{"compound": "lithium zinc gallium phosphide LiZnGa3P4", "space_group": "P-43m", "method": "r2SCANh", "V/N [A^3/atom]": 18.6}
{"compound": "SrBiO2Br", "space_group": "Cmmm", "method": "r2SCAN+rVV10", "V/N [A^3/atom]": 21.0, "observed": "SrBiO2Br (Cmcm): volume 20.88 Å³/atom (diffraction)"}